| Formula | Symmetry | System | Theory | Remark | Result | experimental value |
|---|---|---|---|---|---|---|
| α-VSO5 | P4/n, no. 85 | spins antiparallel between neighbouring (100) planes | PBE | - | calculated band gap 0.96 eV | - |
| Nb2Se5 | Cmmm | - | PBEsol | doubtful | total DOS at the Fermi energy 0.861 states/eV per atom | - |
| Mo1 O9 Te2 | P-3m1, no. 164 | - | PBEsol | - | crystal density 5.065 g cm⁻³; mean nearest-neighbor separation 1.887 Å; lattice constant a 5.350 Å; c-axis lattice parameter 6.548 Å; average distance from the Te site to its 6 nearest neighbors 1.895 Å | - |
| Ge1 In2 O7 Si1 | Cm, no. 8 | - | WC | - | hole effective mass (harmonic mean over directions) 2.056 m_e | - |
| Na9 Sn4 | Cmcm, no. 63 | - | optB88-vdW | - | calculated band gap 0.00 eV | - |
| N1 Zr1 | P63/mmc, no. 194 | - | r2SCAN+rVV10 | doubtful | Fermi-surface average of vF 4.902 10⁵ m/s | - |
| Ga1 In1 Se1 Te1 | R3m, no. 160 | (0001) plane strained biaxially by -3%, remaining dimensions unchanged | PBE+D3(BJ) | without LO-TO splitting | highest phonon wavenumber at q = 0 (without LO–TO splitting) 260 cm^-1 | - |
| Al2 C1 Fe1 Nb3 | Fd-3m, no. 227 | - | PBE | - | lattice constant a 11.65 Å | - |
| β-MoB | Cmcm | at 10 GPa | PBEsol | - | N(E) within ~0.2 eV of EF 0.436 states/eV per atom; Fermi-surface average of vF 5.891 10⁵ m/s | - |
| thortveitite-type Mn2V2O7 | - | (100) plane strained biaxially by +3%, remaining dimensions unchanged | PBE | - | net spin moment 0.91 Bohr magnetons per atom | - |
| Cu2 Li1 Ni1 | P4/mmm, no. 123 | - | PET-OMat-S (machine-learned potential) | - | frequency of the lowest Γ-point optical mode (negative values denote imaginary frequencies) 167.3 cm^-1 | - |
| B1 C1 Co1 Sc1 | P4mm, no. 99 | - | PBEsol | - | average volume per atom 10.5 Å^3/atom | - |
| Ge1 S8 Sn3 | P2/m, no. 10 | in the Sn3GeSe8 lattice | rev-vdW-DF2 | - | calculated direct gap Eg,dir 0.491 eV | - |
| MgCdSeTe | Pmm2 | on the lattice of MgZnSeTe | PBEsol | - | frequency of the lowest Γ-point optical mode (negative values denote imaginary frequencies) 15.77 cm^-1 | - |
| I1 Mn1 P1 Zn1 | Cm, no. 8 | (010) plane strained biaxially by +2.25%, remaining dimensions unchanged | PBE | - | net spin moment 0.00 Bohr magnetons per atom | - |
| CsK | Pm-3m | -3% biaxial strain in the (001) plane, other dimensions held | WC | - | N(E) within ~0.2 eV of EF 0.970 states/eV per atom; Fermi-surface average of vF 4.269 10⁵ m/s; strain energy Es 1.609 meV/atom; average in-plane stress (σxx + σyy)/2 (tensile > 0) -0.170 GPa | - |
| Al1 Be4 Cu1 | F-43m, no. 216 | (110)-plane biaxial strain: -1.5% | CHGNet 0.3.0 (machine-learned potential) | - | strain energy Es 2.438 meV/atom; average in-plane stress (σxx + σyy)/2 (tensile > 0) -2.625 GPa | - |
| PdNi3 | C2/m | - | PW91 | - | net spin moment 0.59 Bohr magnetons per atom | Ni0.75Pd0.25 (alloy, Fm-3m): saturation moment per atom = 0.59 μB |
| Ge1 Si1 Ti2 | C2/m, no. 12 | (001)-plane biaxial strain: -1.2% | PBEsol | - | N(E) within ~0.2 eV of EF 0.516 states/eV per atom; Fermi-surface average of vF 3.384 10⁵ m/s; strain energy Es 2.670 meV/atom; average in-plane stress (σxx + σyy)/2 (tensile > 0) -2.410 GPa | - |
| Ge2ZrSnO6 | R3m | - | LDA | - | average volume per atom 13.6 Å^3/atom | - |
| Cr1 Cu8 O6 | P63cm, no. 185 | - | PBE+U | - | average volume per atom 12.8 Å^3/atom | - |
| Al2 Mn1 Ni3 | P4/mmm, no. 123 | -1.5% [100] uniaxial strain | r2SCAN | - | net spin moment 0.77 Bohr magnetons per atom | - |
| O6 Pb1 Sr1 Ti2 | P4/mmm, no. 123 | in the SrCaTi2O6 lattice | HSE03 | - | calculated band gap 3.00 eV | Pb0.5Sr0.5TiO3 (alloy): optical gap = 3.55 eV (film) |
| In1 N4 Sc2 Y1 | Pmm2, no. 25 | (001)-plane biaxial strain: +1.6% | PBE | - | longest In–neighbour distance in the first coordination sphere 2.438 Å; relative change in the (001) interplanar spacing -0.807 % | - |